Computed values

Calculations on the (010) surface of ordered Mg<sub>0.5</sub>Zn<sub>0.5</sub>O in Pmc2<sub>1</sub> (11.2 Å thick film) with CHGNet 0.3.0 (machine-learned potential) yield a surface energy of 1.13 J/m^2.

Calculations on the Ga<sub>Zn</sub> defect (site 2 of 2) in Zn<sub>3</sub>P<sub>2</sub>S<sub>8</sub> in P-4n2 (1/6 substitution) with GGA-PBEsol yield a substitutional energy of 1.62 eV.

With GGA-PBE, we obtain for the (100) surface of HfZr<sub>2</sub>N<sub>3</sub> in C2/m (13.7 Å thick film) a surface energy of 1.38 J/m^2.

Calculations on the neutral Al<sub>i</sub> defect in ordered Ga<sub>0.5</sub>Al<sub>0.5</sub>N in P3m1 (32-atom supercell at +2% (0001) epitaxial strain) with GGA-PBE yield a max. displacement of host atoms of 1.292 angstrom.

With GGA-PBE, we obtain for the (001) surface of Ca<sub>2</sub>InN in Cmcm (10.0 Å thick film) a calculated band gap of 0.00 eV. Experiment gives bulk Ca2InN (Cmcm) a band gap of 0 eV (a metal, no gap).

Calculations on the Al<sub>Pt</sub> defect (site 2 of 3) in Pt<sub>3</sub>TeSe<sub>5</sub> in P3m1 (1/12 substitution) with r²SCAN+D3(BJ) yield a substitutional energy of -1.39 eV.

With optB88-vdW, we obtain for aluminum (Al) a calculated band gap of 0.00 eV. Measurements on it find a band gap of 0 eV (a metal, no gap).

With RPBE, we obtain for ordered Zr<sub>0.5</sub>Ti<sub>0.5</sub>Si in Pmc2<sub>1</sub> (remark: doubtful: it includes the strain energy of another functional's geometry) a formation energy per atom of -0.79 eV per atom.

Calculations on the (100) surface of NbWO<sub>4</sub> in Cmmm (13.9 Å thick film) with PET-MAD-S 1.6 (machine-learned potential) yield a surface energy of 1.83 J/m^2.

With r²SCAN+rVV10, we obtain for Sr<sub>2</sub>LaIn in Fm-3m (remark: doubtful: it includes the strain energy of another functional's geometry) a formation energy per atom of -0.02 eV per atom.

With HSE, we obtain for the (110) surface of α-copper indium diselenide (8.2 Å thick film) a calculated band gap of 1.58 eV. Measurements on bulk CuInSe2 (I-42d) find a band gap of 1.0 eV.

With GGA-PBEsol, we obtain for the neutral V<sub>N</sub> defect (next to 4 In and 2 Sc) in ordered Sc<sub>0.5</sub>In<sub>0.5</sub>N in P-1 (periodic cell with 24 atoms) (remark: doubtful: it relaxed to a cell whose proportions differ from the given one's by over 8%) a calculated occupied-unoccupied gap of 0.000 eV.

Calculations on the (11-20) surface of ordered AlP<sub>0.5</sub>Sb<sub>0.5</sub> in R3m (4.1 Å thick film) with GGA-PBEsol yield an ionisation energy of 5.57 eV.

Calculations on Mg substituting for Au in LiAuTe in Fddd (1 in 8) with r²SCAN yield a substitutional energy of -0.80 eV.

With DFT-LDA, we obtain for the (11-20) surface of CuPt-ordered GaAlAs2 in R3m (16.0 Å film) a calculated band gap of 0.84 eV.

Calculations on CaCd<sub>3</sub>C<sub>4</sub>O<sub>12</sub> in P-1 with GGA-PBE yield an effective mass of electrons of 0.71 m_e.

Calculations on a sheet of r-BN in R3m (4 layers) with r²SCAN+rVV10 (remark: doubtful) yield an EA of 1.07 eV. Experiment gives BN (cubic, F-43m) an electron affinity of -0.3 eV.

With GGA-PBEsol, we obtain for the (11-20) surface of In2AlNP2 in P3m1 (7.7 Å film) an ionisation energy of 5.38 eV.

Calculations on the (010) surface of ordered Ta<sub>0.5</sub>Nb<sub>0.5</sub>As<sub>0.5</sub>P<sub>0.5</sub> in Imm2 (6.8 Å thick film) with RPBE yield a D(E) averaged from about 0.2 eV below to about 0.2 eV above E<sub>F</sub> of 0.585 states/eV per atom.

Calculations on ordered In<sub>0.5</sub>AlGa<sub>0.5</sub>O<sub>3</sub> in R3 with MACE-MPA-0+D3(BJ) (machine-learned potential) yield an elastic stiffness c44 of 97.16 GPa, a highest Gamma-point phonon wavenumber of the calculated cell of 692.9 cm⁻¹, a ΔH<sub>mix</sub> relative to InGa<sub>3</sub>O<sub>6</sub> (R3) and InAl<sub>3</sub>O<sub>6</sub> (R3) of -0.595 meV per atom, a Poisson's ratio from the Hill-averaged bulk and shear moduli of 0.279, an isotropic aggregate V<sub>P</sub> of 7.743 km/s and a polycrystalline transverse sound velocity of 4.285 km/s.

Calculations on the (100) surface of NaGa<sub>4</sub> in I4/mmm (8.4 Å thick film) with r²SCAN yield a mean NN distance of 2.675 angstrom, a z<sub>max</sub> − z<sub>min</sub> of the slab's atomic positions of 6.585 angstrom and a shortest interatomic distance of 2.476 angstrom.

Calculations on the neutral W<sub>Mo</sub> defect in W<sub>2</sub>MoSi<sub>6</sub> in C222 (vs. pure elements, 36 atoms/cell) with GGA-PBE (remark: doubtful: it includes the strain energy of another functional's geometry) yield a defect formation enthalpy ΔH<sub>f</sub> of 0.63 eV.

Calculations on ordered Al<sub>0.5</sub>In<sub>0.5</sub>GaZnO<sub>4</sub> in Pm with GGA-PBE (remark: doubtful: it includes the strain energy of another functional's geometry) yield a formation energy per atom of -1.78 eV per atom.

Calculations on the (111) surface of calcium chloride (CaCl<sub>2</sub>) in Fm-3m (3.8 Å thick film) with GGA-PBEsol yield an EA of 2.33 eV.